Simulation summary

## La2Lu2S4TeSe in C2
HSE06 results
crystallographic density Dx: 5.172 g/cm^3
mean distance to the closest neighbouring atom: 2.764 Å
unit-cell parameter a: 6.840 Å
lattice constant b: 13.60 Å
c: 6.841 Å
lattice parameter β (conventional cell): 103.8 degrees

## LaAuCdGe2 in I-4m2
r2SCAN results
calculated electronic band gap: 0.00 eV

## Ti6AlSi in P-6m2
WC results
remark: doubtful: it includes the strain energy of another functional's geometry
enthalpy of formation: -0.39 eV atom⁻¹

## In5Ga2As3Bi4 in R3m
optB86b-vdW results
remark: doubtful: it includes the strain energy of another functional's geometry
enthalpy of formation: 0.01 eV atom⁻¹

## La2AsSe in Pmmn
PET-OMAD-S (machine-learned potential) results
VRH shear modulus G: 18.58 GPa
polycrystalline Young's modulus (Hill): 51.26 GPa
polycrystalline Poisson's ratio ν (Hill average): 0.379
polycrystalline P-wave velocity: 3.877 km/s
polycrystalline transverse sound velocity: 1.711 km/s
elastic-constant Debye temperature TD: 188.8 K

## PdNi5 in P-6m2
PET-OMat-S (machine-learned potential) results
enthalpy of formation: 0.08 eV atom⁻¹

## Sr3Zn3BiAs2H3 in R3
r2SCAN results
atomic volume: 19.9 Å^3/atom

## TiRhCu in C2/c, +4.5% biaxial strain in the (010) plane
r2SCAN results
unit-cell parameter a: 4.936 Å
lattice constant b: 7.633 Å
c: 5.000 Å
crystallographic density Dx: 8.105 g/cm^3
mean distance to the closest neighbouring atom: 2.507 Å
minimum first-shell coordination distance d_min of Rh: 2.488 Å

## FeSi-type RuSi in P213
HSE06 results
minimum optical phonon frequency ω_min at the Γ point (imaginary modes negative): 177.6 cm⁻¹

## Ti5Ru in P4/mmm
PBEsol results
in-plane ρλ product: 6.097 10⁻¹⁶ Ω m²
ρ0λ along c: 16.16 10⁻¹⁶ Ω m²
polycrystalline Poisson's ratio ν (Hill average): 0.308
polycrystalline P-wave velocity: 6.079 km/s
polycrystalline transverse sound velocity: 3.204 km/s
elastic-constant Debye temperature TD: 425.0 K

## Ba5In in P4/mmm
PBEsol results
remark: without LO-TO splitting
highest optical phonon frequency at Γ: 86 cm⁻¹

## Li2CdI4 in P-42m, +2.4% biaxial strain in the (001) plane
r2SCAN+D3(BJ)-ATM results
minimum optical phonon frequency ω_min at the Γ point (imaginary modes negative): 40.09 cm⁻¹
mean electronic dielectric constant ε∞: 3.510
orientationally averaged refractive index in the long-wavelength limit: 1.873
refractive index difference ne − no: -0.009

## Mg5ZnO6 in R32, +1% biaxial strain in the (0001) plane
HSE06+BSE results
refractive index n at 589 nm with electron-hole interaction: 1.845

## ScTaN2O in Pmc21
MACE-MPA-0 (machine-learned potential) results
bulk modulus B0: 149 GPa

## InGaZnO4 in R3m, -3% biaxial strain in the (0001) plane
SevenNet-0 (machine-learned potential) results
atomic volume: 11.8 Å^3/atom

## GaSnSe3 in P-31m, -0.75% biaxial strain in the (0001) plane
r2SCAN+D3(BJ) results
relative change in the (0001) interplanar spacing: 0.375 %

## 3R-TaSe2 in R3m
r2SCAN+D3(BJ) results
unit-cell parameter a: 3.447 Å
c: 19.30 Å
crystallographic density Dx: 8.498 g/cm^3
mean distance to the closest neighbouring atom: 2.591 Å
minimum first-shell coordination distance d_min of Se: 2.590 Å
longest center-to-vertex distance in the Se coordination polyhedron: 2.593 Å
measured: a = 3.431, c = 19.121 Å (3-layer polytype, 3 K, neutron powder diffraction), density = 8.6 g/cm³ (3R)

## 4H-SnS2
PET-OMat-S+D3(BJ) (machine-learned potential) results
atomic volume: 22.7 Å^3/atom

## VNi5 in Cmmm
PBEsol+SOC results
density of electronic states g(E) within roughly 0.2 eV on either side of the Fermi level: 1.080 states/eV per atom

## K2MgZnSTe2 in Cm
PBEsol results
remark: without LO-TO splitting
highest optical phonon frequency at Γ: 387 cm⁻¹

## SrAuSn3 in I4mm
PET-OMAD-S (machine-learned potential) results
enthalpy of formation: -0.47 eV atom⁻¹

## SnGe in R-3m, -2% biaxial strain in the (0001) plane
r2SCAN results
unit-cell parameter a: 4.247 Å
c: 21.74 Å
crystallographic density Dx: 5.613 g/cm^3
mean distance to the closest neighbouring atom: 2.604 Å
minimum first-shell coordination distance d_min of Sn: 2.647 Å
longest center-to-vertex distance in the Sn coordination polyhedron: 2.736 Å

## BaLaTe2 in P4/mmm
PBEsol results
minimum optical phonon frequency ω_min at the Γ point (imaginary modes negative): 47.78 cm⁻¹
phonon-limited in-plane resistivity ρab at 300 K: 27.31 uOhm cm
c-axis ρe-ph at 300 K: 25.20 uOhm cm
total EPC strength λ: 0.232
electron mean free path at 300 K: 9.600 nm

## YMgAl4 in F-43m
PBEsol results
density of electronic states g(E) within roughly 0.2 eV on either side of the Fermi level: 0.709 states/eV per atom
intraband plasma frequency ωp (isotropic average): 4.605 eV
mean ρ0 × λ over crystal directions: 11.99 10⁻¹⁶ Ω m²

## CsKSe in P42/mmc, on the lattice of CsKS
MACE-MPA-0 (machine-learned potential) results
remark: without LO-TO splitting
highest optical phonon frequency at Γ: 124 cm⁻¹

## SnPbSi2CGe3 in Cm
PET-OMAD-S (machine-learned potential) results
enthalpy of formation: 0.35 eV atom⁻¹

## In4AlPAs4 in Imm2, +1% uniaxial strain along [100]
HSEsol results
calculated lowest direct band-gap energy E_dir: 0.985 eV
strain energy: 0.748 meV/atom
uniaxial stress σ (positive in tension): 0.915 GPa

## Sr3Bi2O4Te2 in R-3m
HISS results
calculated electronic band gap: 1.65 eV

## SrSnV2O8 in P-3m1, -4.5% biaxial strain in the (11-20) plane, other dimensions held
PBEsol results
remark: without LO-TO splitting
highest optical phonon frequency at Γ: 1022 cm⁻¹

## Nb3Mo3RuCu in Pmm2
HSE06 results
calculated electronic band gap: 0.00 eV

## FeSi in Pm-3m, -2% biaxial strain in the (110) plane
PBEsol results
remark: without LO-TO splitting
highest optical phonon frequency at Γ: 390 cm⁻¹
measured: unstrained FeSi (cubic B20, P213): highest zone-centre phonon = 454 cm⁻¹ (single crystal, 4 K, far-infrared reflectivity)

## Ti2N in P-3m1
r2SCAN results
crystallographic density Dx: 4.921 g/cm^3
mean distance to the closest neighbouring atom: 2.089 Å
unit-cell parameter a: 2.991 Å
c: 4.780 Å
mean distance between the titanium site and the 3 closest atoms: 2.089 Å
measured: Ti2N (P42/mnm): density = 4.91 g/cm³ (X-ray density)